{"compound": "cubic Co6Zr2B", "space_group": "No. 225", "method": "SevenNet-0 (machine-learned potential)", "shear modulus (Hill average) [GPa]": 33.52, "Young's modulus (Hill average) [GPa]": 94.37, "elastic constant C11 [GPa]": 231.6, "elastic constant C12 [GPa]": 139.6, "elastic constant C44 [GPa]": 27.07, "Poisson's ratio (Hill average)": 0.408}
{"compound": "tetragonal CuNpPO", "space_group": "No. 129", "system": "uniaxial [001] strain of +1.6%", "method": "r2SCAN", "density of states within about 0.2 eV of the Fermi level [states/eV per atom]": 0.910, "spin polarisation near the Fermi level [%]": 92.26, "largest spin moment on one atom [μB]": 3.238}
{"compound": "orthorhombic PtAlW2", "space_group": "No. 47", "method": "MACE-MPA-0 (machine-learned potential)", "volume [Å³ per atom]": 15}
{"compound": "rhombohedral W3MoBa6O18", "space_group": "No. 146", "method": "LDA", "theoretical smallest direct gap [eV]": 3.014}
{"compound": "gurimite (V2Ba3O8)", "system": "uniaxial [1-100] strain of +0.5%", "method": "LDA", "theoretical smallest direct gap [eV]": 3.818, "experiment": "unstrained V2Ba3O8 (R-3m): band gap 3.8 eV (powder, diffuse reflectance)"}
{"compound": "rhombohedral Cu2Ni2Co3", "space_group": "No. 160", "system": "at 9 GPa", "method": "MS-B86bl", "net moment [μB per atom]": 0.9}
{"compound": "rhombohedral AlCr2ScO6", "space_group": "No. 146", "method": "PBEsol", "longitudinal speed of sound in a polycrystal [km/s]": 8.905, "transverse speed of sound in a polycrystal [km/s]": 4.800, "elastic Debye temperature [K]": 746.0}
{"compound": "monoclinic GaInBa2O5", "space_group": "No. 8", "system": "(001) plane strained biaxially by +0.5%", "method": "mBJ", "mean electron mass [electron masses]": 0.44}
{"compound": "HoPo", "space_group": "I4/mmm", "system": "+3% biaxial strain in the (001) plane, other dimensions held", "method": "PBEsol", "remark": "doubtful: the cells may be in different spin or electronic states, so their differences needn't come from the stated change", "density of states within about 0.4 eV of the Fermi level [states/eV per atom]": 2.679, "largest spin moment on one atom [μB]": 3.313, "energy relative to the unstrained cell [meV/atom]": 30.51}
{"compound": "Sc2MnFeIr2Al2", "space_group": "P-4m2", "method": "rVV10", "bulk modulus [GPa]": 145}
{"compound": "Tl4CdHgS4", "space_group": "P2/m", "method": "r2SCAN", "bulk modulus [GPa]": 16}
{"compound": "triclinic BaGe7P10", "space_group": "No. 1", "method": "r2SCAN", "energy of formation [eV per atom]": -0.2}
{"compound": "rhombohedral In4BNAs4", "space_group": "No. 160", "method": "r2SCAN", "volume [Å³ per atom]": 23}
{"compound": "cubic Co2ReSi", "space_group": "No. 225", "system": "keeping the MnCo2Si lattice", "method": "LDA", "net moment [μB per atom]": 0.0}
{"compound": "rhombohedral Hg4SeS", "space_group": "No. 166", "method": "PBEsol", "volume [Å³ per atom]": 23}
{"compound": "C14H20CuF12N2O2", "space_group": "P2/c", "method": "r²SCAN+D3(BJ)", "volume [Å³ per atom]": 10, "experiment": "volume 10.31 Å³/atom (295 K, diffraction)"}
{"compound": "monoclinic SnSeO5", "space_group": "No. 15", "system": "at 3 GPa", "method": "r2SCAN", "volume [Å³ per atom]": 14}
{"compound": "tetragonal Al2GeS", "space_group": "No. 122", "system": "at 2 GPa", "method": "PBEsol", "onset of strong absorption (10 per μm) [eV]": 2.022, "reflectance at 589 nm [%]": 40.02, "refractive index at 589 nm": 4.356, "extinction coefficient at 589 nm": 0.599, "refractive index at 193 nm": 1.539, "extinction coefficient at 193 nm": 2.245}
{"compound": "orthorhombic CuNiRu", "space_group": "No. 44", "system": "at 2.5 GPa", "method": "WC", "density of states within about 0.2 eV of the Fermi level [states/eV per atom]": 1.501, "mean Fermi velocity [10⁵ m/s]": 2.069}
{"compound": "monoclinic RuAsSe", "space_group": "No. 4", "system": "(001) plane strained biaxially by +1%", "method": "PET-OMAD-S (machine-learned potential)", "volume [Å³ per atom]": 18}
{"compound": "Mg4Sn3GeAs8", "space_group": "P1", "method": "TPSS", "remark": "doubtful: it includes the strain energy of another functional's geometry", "energy of formation [eV per atom]": -0.3}
{"compound": "trigonal ZrNb2Pb3O9", "space_group": "No. 164", "method": "r²SCAN+rVV10", "density of states within about 0.4 eV of the Fermi level [states/eV per atom]": 0.337}
{"compound": "rhombohedral PbLa2SrO6", "space_group": "No. 148", "method": "r2SCAN", "theoretical smallest direct gap [eV]": 3.413}
{"compound": "monoclinic FeLiI4", "space_group": "No. 10", "system": "nonmagnetic calculation", "method": "r²SCAN+rVV10", "density of states within about 0.4 eV of the Fermi level [states/eV per atom]": 1.187, "energy relative to the ferromagnetic start [meV per Fe atom]": 1296}
{"compound": "monoclinic Sb4S2Se3Te", "space_group": "No. 6", "method": "PBEsol+D3(BJ)+SOC", "remark": "doubtful: the gap is so narrow that the bands may be crossed or inverted", "theoretical band gap [eV]": 0.1}
{"compound": "orthorhombic AlScAgLiSe4", "space_group": "No. 40", "method": "HSE06", "density [g/cm³]": 4.060, "mean distance to the nearest neighbour [Å]": 2.433, "lattice constant a [Å]": 8.210, "lattice constant b [Å]": 8.453, "lattice constant c [Å]": 11.85}
{"compound": "wolframite-type WNiO4", "system": "at 2 GPa", "method": "PBEsol+DMFT", "largest lasting moment of a d shell in the paramagnet [μB]": 1.827, "largest instantaneous moment of a d shell [μB]": 1.880}
{"compound": "Fe2Al3Si", "space_group": "Fd-3m", "method": "HSE06", "volume [Å³ per atom]": 13}
{"compound": "tetragonal SiO2", "space_group": "No. 87", "method": "r2SCAN", "density [g/cm³]": 3.532, "mean distance to the nearest neighbour [Å]": 1.762, "lattice constant a [Å]": 9.196, "lattice constant c [Å]": 2.672, "mean distance from the Si site to its 6 nearest neighbours [Å]": 1.782, "experiment": "SiO2 (hexagonal quartz-like): density 2.65 g/cm³"}
{"compound": "TiWMn4", "space_group": "P-3m1", "method": "SevenNet-0 (machine-learned potential)", "shear modulus (Hill average) [GPa]": 45.61, "Young's modulus (Hill average) [GPa]": 128.9, "elastic constant C11 [GPa]": 336.0, "elastic constant C12 [GPa]": 230.8, "elastic constant C13 [GPa]": 204.7, "elastic constant C33 [GPa]": 286.8}
{"compound": "triclinic C23H11F5Te2S2", "space_group": "No. 2", "method": "rVV10", "volume [Å³ per atom]": 12}
{"compound": "LaSeBr", "space_group": "Pnma", "method": "MVS", "hole mass (harmonic mean over directions) [m_e]": 0.685}